DFT results

Q: What does EAM (force field) give for TiAgAl2 (P4/mmm, tetragonal) (at 6 GPa) (remark: doubtful: it relaxed to a cell whose proportions differ from the given one's by over 8%; without LO-TO splitting)?
A: The highest zone-center phonon frequency is 310 cm-1.

Q: What does MACE-MPA-0 (machine-learned potential) give for TlLi2CuO2 (I4mm, tetragonal) (remark: without LO-TO splitting)?
A: The highest zone-center phonon frequency is 573 cm-1.

Q: What does PBEsol give for ordered CdS0.5Se0.5 (P-4m2, tetragonal) (+4.5% biaxial strain in the (001) plane, other dimensions held) (remark: without LO-TO splitting)?
A: The highest zone-center phonon frequency is 215 cm-1.

Q: What does vdW-DF-C09 give for aluminum nitride (P-6m2, hexagonal) (remark: without LO-TO splitting)?
A: The highest zone-center phonon frequency is 842 cm-1.
Experiment gives AlN (F-43m) a highest zone-centre phonon of 646 cm⁻¹ (film, infrared spectroscopic ellipsometry).

Task: estimate the PBEsol result for C15 yttrium dialuminide (remark: without LO-TO splitting).
Answer: highest zone-center phonon frequency 389 cm-1

Q: What does PBE give for RbO3Cl (R3m, rhombohedral) (+0.8% uniaxial strain along [1-100]) (remark: without LO-TO splitting)?
A: The highest zone-center phonon frequency is 876 cm-1.

Q: What does PET-OMat-S (machine-learned potential) give for RuNi2AgAl4 (P4/mmm, tetragonal) (remark: without LO-TO splitting)?
A: The highest zone-center phonon frequency is 339 cm-1.

Q: What does PBE give for ZB indium arsenide (+0.75% uniaxial strain along [111]) (remark: without LO-TO splitting)?
A: The highest zone-center phonon frequency is 200 cm-1.
When unstrained InAs (zinc blende, F-43m) is measured, the highest zone-centre phonon is 218.7 cm⁻¹ (300 K, micro-Raman backscattering).

Q: What does GFN1-xTB (tight binding) give for B5N2P3 (Imm2, orthorhombic) (remark: without LO-TO splitting)?
A: The highest zone-center phonon frequency is 920 cm-1.

Q: What does PET-OMAD-S (machine-learned potential) give for SnCN2 (Ima2) (remark: without LO-TO splitting)?
A: The highest zone-center phonon frequency is 1260 cm-1.

Q: What does revPBE give for wurtzite copper(I) chloride (+1.6% uniaxial strain along [1-100]) (remark: without LO-TO splitting)?
A: The highest zone-center phonon frequency is 219 cm-1.
In the lab, unstrained CuCl (F-43m) shows a highest zone-centre phonon of 173 cm⁻¹ (single crystal, 80 K, Raman).

Task: estimate the MACE-MPA-0 (machine-learned potential) result for Au2PbHfO4 (P-3m1, trigonal) (remark: without LO-TO splitting).
Answer: highest zone-center phonon frequency 503 cm-1

Q: What does PBE give for PbSnGe2 (R3m) (remark: without LO-TO splitting)?
A: The highest zone-center phonon frequency is 203 cm-1.

Task: estimate the PBE result for Ga2NP (P3m1, trigonal) (remark: without LO-TO splitting).
Answer: highest zone-center phonon frequency 541 cm-1

Task: estimate the LDA result for CsCdI2Br (Pmmm, orthorhombic) (-1.2% uniaxial strain along [010]) (remark: without LO-TO splitting).
Answer: highest zone-center phonon frequency 186 cm-1

Q: What does PBEsol give for ordered In0.5Ga0.5S (I222, orthorhombic) (remark: without LO-TO splitting)?
A: The highest zone-center phonon frequency is 354 cm-1.